DFT results

formula; symmetry; case; method; average volume per atom [Å³/atom]; experiment
SrSiO3; Pm-3m; +3% uniaxial strain along [110]; rigid-ion Morse (force field); 10.6; unstrained SrSiO3 (C2/c): volume = 14.87 Å³/atom (293 K, diffraction)
trigonal Nb6CN2; P-31m; -; r²SCAN+SOC; 13.7; -
orthorhombic Ti4LiCu; Cmmm; -; HSE; 15.8; -
orthorhombic FrCs3Cl4; Cmmm; -; GGA-PBEsol; 41.7; -
monoclinic Na4HClBr2; P2/m; -; DFT-LDA; 21.1; -
tetragonal Au2CdSiTe4; I-42m; -; HSE; 30.8; -
tetragonal Ag3Pt; I4/mmm; -; PET-MAD-S 1.6 (machine-learned potential); 16.7; -
Sc6Sn2O; Fm-3m; -; HSE; 19.9; -
BaAu2Ga; R-3m; -; HSE; 26.1; -
tetragonal Cd3Pt4In; I4/mmm; -; HSE; 17.1; -
tetragonal LaScGa2; P4/mmm; +0.5% strain applied along the [001] axis; HISS; 22.6; -
hexagonal YTi3; P63/mmc; -; AM05; 20.0; -
Ta6GaSb; Pm-3; -; GGA-PBEsol; 17.5; -
tetragonal ScAlN2; I41/amd; biaxial ε∥ = +1.5%, (001) plane; GGA-PBEsol; 10.1; -
TiSnO4; I41/amd; -; GGA-PBEsol; 12.1; -
tetragonal Mg4Al; I4/m; -; r²SCAN; 21.1; -
trigonal Nb2PtS4Se2; P3m1; -; DFT-LDA; 18.9; -
Ga3AlP2Sb2; R3m; -; PET-OMat-S (machine-learned potential); 25.4; -
cubic YAlF6; Fm-3m; biaxial ε∥ = -3%, (001) plane; mBEEF; 14.9; -
tetragonal Sc3Pd2Zn; P4/mmm; -; optB88-vdW; 18.1; -
tetragonal HfZrN2O; I4mm; -; GGA-PBEsol; 17.4; -
GaB4As4Sb; Imm2; -; r²SCAN+SOC; 16.2; -
orthorhombic Rh2Ni2Mg3In; Fmmm; -; HSE; 14.6; -
trigonal Be3Hg5S6Se2; P3m1; -; GGA-PBEsol; 21.6; -